DFT results

Formula, Symmetry, System, Functional, Remark, Result, lab value
Pb2SSe, -, sheet, DFT-PBE, doubtful, electron affinity 2.97 eV, -
Cd2STe, P3m1, "+1% uniaxial strain along [11-20], other dimensions held", PET-OMAD-S+D3(BJ) (machine-learned potential), -, strain energy per atom 0.636 meV per atom; tension-positive uniaxial stress 0.703 GPa, -
ordered Sn₀.₅Ge₀.₅, "P-6m2, No. 187", "(11-20) biaxial strain, ε∥ = +3%, ε⊥ = 0", DFT-PBEsol, -, mean nearest-neighbour distance 2.608 angstrom; minimum first-shell distance around Sn 2.686 angstrom; maximum first-shell Sn–neighbour separation r_max 2.917 angstrom, -
Bi3SbS6, R3m, -, DFT (LDA), -, bulk modulus K 48 GPa, -
IrPd3GeSi3, Pm, -, DFT-PBEsol, -, D(E) averaged from about 0.2 eV below to about 0.2 eV above EF 0.233 states/eV per atom, -
W2CrO9, P-3m1, on the lattice of W2MoO9, DFT-PBEsol, -, D(E) averaged from about 0.4 eV below to about 0.4 eV above EF 0.434 states/eV per atom, -
Pt₃Ti₂Se₁₀, "P-3m1, No. 164", biaxially strained by -1.5% in the (11-20) plane, DFT (LDA), doubtful, D(E) averaged from about 0.4 eV below to about 0.4 eV above EF 0.318 states/eV per atom, -
NiLa₂O₄, "Fmmm, No. 69", -, PET-OMat-S (machine-learned potential), -, atomic volume 13.7 Å^3/atom, NiLa2O4 (Cmce): volume = 13.47 Å³/atom (diffraction)